Computed values

- Ni5Si in C2/m: DFT-PBEsol length of lattice vector a 7.651 angstrom, lattice parameter b 3.491 angstrom, length of lattice vector c 4.882 angstrom, volumetric mass density 8.593 g/cc, mean nearest-neighbour (NN) spacing 2.420 angstrom, avg. distance from Si to its 12 NNs 2.442 angstrom
- orthorhombic Y2Se2Te in No. 71: DFT (r2SCAN) length of lattice vector a 4.247 angstrom, lattice parameter b 5.645 angstrom, length of lattice vector c 13.45 angstrom, volumetric mass density 4.773 g/cc, mean nearest-neighbour (NN) spacing 2.893 angstrom
- rhombohedral BaMg2As2O8 in No. 148: DFT (r2SCAN) length of lattice vector a 5.004 angstrom, length of lattice vector c 23.41 angstrom, volumetric mass density 4.551 g/cc, mean nearest-neighbour (NN) spacing 1.840 angstrom, shortest Mg–neighbor distance in the first coordination shell 2.057 angstrom, largest Mg–ligand distance in the first coordination shell 2.080 angstrom
- ZnPd2Si2 in C2/m: DFT (r2SCAN) length of lattice vector a 5.507 angstrom, lattice parameter b 6.933 angstrom, length of lattice vector c 4.382 angstrom, volumetric mass density 6.946 g/cc, mean nearest-neighbour (NN) spacing 2.473 angstrom, avg. distance from Pd to its 9 NNs 2.610 angstrom
- moganite (SiO2): DFT (r2SCAN) length of lattice vector a 13.79 angstrom, lattice parameter b 4.867 angstrom, length of lattice vector c 8.713 angstrom, volumetric mass density 2.629 g/cc, mean nearest-neighbour (NN) spacing 1.612 angstrom, β (conventional cell) 128.9 degrees; vs measured: SiO2 (amorphous, fused quartz glass): density 2.2 g/cm³ (293 K)
- cubic Ba2ScAuO6 (barium scandium gold oxide) in No. 225: DFT (r2SCAN) length of lattice vector a 8.188 angstrom, volumetric mass density 7.411 g/cc, mean nearest-neighbour (NN) spacing 2.192 angstrom
- rhombohedral Ba2LaNbO6 (barium lanthanum niobium oxide) in No. 148, +0.8% biaxial strain in the (0001) plane: DFT (r2SCAN) length of lattice vector a 6.208 angstrom, length of lattice vector c 14.68 angstrom, volumetric mass density 6.126 g/cc, mean nearest-neighbour (NN) spacing 2.193 angstrom, shortest Nb–neighbor distance in the first coordination shell 2.009 angstrom, largest Nb–ligand distance in the first coordination shell 2.009 angstrom
- tetragonal HfZrAuAg intermetallic in No. 99: DFT (r2SCAN) length of lattice vector a 3.480 angstrom, length of lattice vector c 6.477 angstrom, volumetric mass density 12.17 g/cc, mean nearest-neighbour (NN) spacing 2.888 angstrom
- Mg2AgInSe4 in I-42m, at 3 GPa: DFT (r2SCAN) length of lattice vector a 5.984 angstrom, length of lattice vector c 11.50 angstrom, volumetric mass density 4.735 g/cc, mean nearest-neighbour (NN) spacing 2.543 angstrom, shortest In–neighbor distance in the first coordination shell 2.564 angstrom, largest In–ligand distance in the first coordination shell 2.564 angstrom
- monoclinic Ga3AlN3As in No. 6: DFT (r2SCAN) length of lattice vector a 5.480 angstrom, lattice parameter b 3.348 angstrom, length of lattice vector c 5.909 angstrom, volumetric mass density 5.409 g/cc, mean nearest-neighbour (NN) spacing 1.997 angstrom, β (conventional cell) 91.31 degrees
- orthorhombic InGa2AlAs4 (indium gallium aluminum arsenide) in No. 38, -2% uniaxial strain along [100]: hybrid DFT (HSE06) length of lattice vector a 4.011 angstrom, lattice parameter b 8.188 angstrom, length of lattice vector c 11.70 angstrom, volumetric mass density 5.022 g/cc, mean nearest-neighbour (NN) spacing 2.473 angstrom, shortest Ga–neighbor distance in the first coordination shell 2.443 angstrom
- orthorhombic V2Co3 intermetallic in No. 71, at 12 GPa: DFT (r2SCAN) length of lattice vector a 2.541 angstrom, lattice parameter b 3.289 angstrom, length of lattice vector c 12.77 angstrom, volumetric mass density 8.673 g/cc, mean nearest-neighbour (NN) spacing 2.410 angstrom, mean bond length between the Co site and its 12 nearest neighbours 2.472 angstrom
- Sc5InN6 in P2/m: hybrid DFT (HSE06) length of lattice vector a 5.529 angstrom, lattice parameter b 3.197 angstrom, length of lattice vector c 7.811 angstrom, volumetric mass density 5.095 g/cc, mean nearest-neighbour (NN) spacing 2.236 angstrom, β (conventional cell) 90.23 degrees
- cubic SrPdF6 (strontium palladium fluoride) in No. 225: DFT (r2SCAN) length of lattice vector a 8.603 angstrom, volumetric mass density 3.213 g/cc, mean nearest-neighbour (NN) spacing 1.969 angstrom
- Mn2As in P4/nmm: DFT (r2SCAN) length of lattice vector a 3.792 angstrom, length of lattice vector c 6.515 angstrom, volumetric mass density 6.551 g/cc, mean nearest-neighbour (NN) spacing 2.578 angstrom, shortest Mn–neighbor distance in the first coordination shell 2.564 angstrom, largest Mn–ligand distance in the first coordination shell 3.462 angstrom; vs measured: a = 3.76, c = 6.27 Å (Cu2Sb type)
- orthorhombic Y2Sc2InN5 (yttrium scandium indium nitride) in No. 71: hybrid DFT (HSE06) length of lattice vector a 3.314 angstrom, lattice parameter b 4.694 angstrom, length of lattice vector c 16.58 angstrom, volumetric mass density 5.829 g/cc, mean nearest-neighbour (NN) spacing 2.302 angstrom
- rhombohedral AlB5N6 in No. 146: DFT (r2SCAN) length of lattice vector a 4.596 angstrom, length of lattice vector c 13.00 angstrom, volumetric mass density 3.459 g/cc, mean nearest-neighbour (NN) spacing 1.592 angstrom
- tetragonal ordered Hf1.5Zr0.5Sn in No. 115, -0.5% biaxial strain in the (001) plane: DFT (r2SCAN) length of lattice vector a 4.124 angstrom, length of lattice vector c 7.882 angstrom, volumetric mass density 10.70 g/cc, mean nearest-neighbour (NN) spacing 2.916 angstrom, shortest Zr–neighbor distance in the first coordination shell 2.916 angstrom, largest Zr–ligand distance in the first coordination shell 3.020 angstrom
- trigonal ordered Ga0.75Al0.25N in No. 156, +1.2% biaxial strain in the (0001) plane: DFT (r2SCAN) length of lattice vector a 3.205 angstrom, length of lattice vector c 10.23 angstrom, volumetric mass density 5.329 g/cc, mean nearest-neighbour (NN) spacing 1.937 angstrom, shortest Al–neighbor distance in the first coordination shell 1.893 angstrom, largest Al–ligand distance in the first coordination shell 1.932 angstrom
- orthorhombic TiAl2 intermetallic in No. 59: DFT (r2SCAN) length of lattice vector a 3.075 angstrom, lattice parameter b 3.776 angstrom, length of lattice vector c 8.466 angstrom, volumetric mass density 3.441 g/cc, mean nearest-neighbour (NN) spacing 2.799 angstrom; vs measured: TiAl2 (I41/amd): density 3.512 g/cm³ (X-ray density)
- trigonal Se in No. 152: r2SCAN+D3(BJ) (remark: doubtful: two programs disagree under rev-vdW-DF2) length of lattice vector a 4.316 angstrom; vs measured: a = 4.366, c = 4.959 Å (grey hexagonal)
- orthorhombic Y2AlN3 (yttrium aluminum nitride) in No. 71: hybrid DFT (HSE06) length of lattice vector a 3.242 angstrom, lattice parameter b 4.794 angstrom, length of lattice vector c 9.742 angstrom, volumetric mass density 5.413 g/cc, mean nearest-neighbour (NN) spacing 2.227 angstrom, avg. distance from Al to its 6 NNs 2.243 angstrom
- TeO3 in R-3c, -1% biaxial strain in the (0001) plane: DFT (r2SCAN) length of lattice vector a 4.886 angstrom, length of lattice vector c 13.14 angstrom, volumetric mass density 6.438 g/cc, mean nearest-neighbour (NN) spacing 1.912 angstrom, shortest Te–neighbor distance in the first coordination shell 1.912 angstrom, largest Te–ligand distance in the first coordination shell 1.912 angstrom; vs measured: unstrained TeO3 (R-3c): a = 4.896, c = 13.022 Å (diffraction), density 5.07 g/cm³
- monoclinic Sc5Rh intermetallic in No. 12: DFT (r2SCAN) length of lattice vector a 11.13 angstrom, lattice parameter b 3.355 angstrom, length of lattice vector c 7.640 angstrom, volumetric mass density 4.098 g/cc, mean nearest-neighbour (NN) spacing 2.827 angstrom, β (conventional cell) 111.4 degrees
- tetragonal ordered In0.5Ga0.5N in No. 115, at 15 GPa: DFT (r2SCAN) length of lattice vector a 3.257 angstrom, length of lattice vector c 4.684 angstrom, volumetric mass density 7.103 g/cc, mean nearest-neighbour (NN) spacing 1.967 angstrom, shortest N–neighbor distance in the first coordination shell 1.925 angstrom, largest N–ligand distance in the first coordination shell 2.093 angstrom
- SbSO in I4/mmm: DFT (r2SCAN) length of lattice vector a 3.825 angstrom, length of lattice vector c 14.33 angstrom, volumetric mass density 5.380 g/cc, mean nearest-neighbour (NN) spacing 2.201 angstrom, avg. distance from Sb to its 4 NNs 2.275 angstrom
- tetragonal PdCu4 intermetallic in No. 87: DFT (r2SCAN) length of lattice vector a 5.763 angstrom, length of lattice vector c 3.674 angstrom, volumetric mass density 9.814 g/cc, mean nearest-neighbour (NN) spacing 2.529 angstrom
- monoclinic MoZn intermetallic in No. 11: DFT (r2SCAN) length of lattice vector a 2.709 angstrom, lattice parameter b 4.331 angstrom, length of lattice vector c 5.056 angstrom, volumetric mass density 9.098 g/cc, mean nearest-neighbour (NN) spacing 2.552 angstrom, β (conventional cell) 96.87 degrees
- hexagonal RbKNaP (rubidium potassium sodium phosphide) in No. 186: DFT-PBEsol length of lattice vector a 5.221 angstrom, length of lattice vector c 10.65 angstrom, volumetric mass density 2.358 g/cc, mean nearest-neighbour (NN) spacing 3.234 angstrom
- rhombohedral CdPSe3 in No. 148: r2SCAN+D3(BJ) length of lattice vector a 6.516 angstrom, length of lattice vector c 20.19 angstrom, volumetric mass density 5.104 g/cc, mean nearest-neighbour (NN) spacing 2.315 angstrom; vs measured: a = 6.49 Å (rhombohedral), density 5.2 g/cm³ (rhombohedral, calculated from X-ray cell)
- L10 NiPd in No. 123: DFT (r2SCAN) length of lattice vector a 2.689 angstrom, length of lattice vector c 3.568 angstrom, volumetric mass density 10.63 g/cc, mean nearest-neighbour (NN) spacing 2.607 angstrom
- orthorhombic TaPt2 intermetallic in No. 63, -1.5% uniaxial strain along [100]: DFT-PBEsol length of lattice vector a 8.265 angstrom, lattice parameter b 4.821 angstrom, length of lattice vector c 4.745 angstrom, volumetric mass density 20.06 g/cc, mean nearest-neighbour (NN) spacing 2.705 angstrom, shortest Pt–neighbor distance in the first coordination shell 2.703 angstrom; vs measured: TaPt2 (Cmcm): a = 8.403, b = 4.785, c = 4.744 Å (diffraction, on the paper's own axes)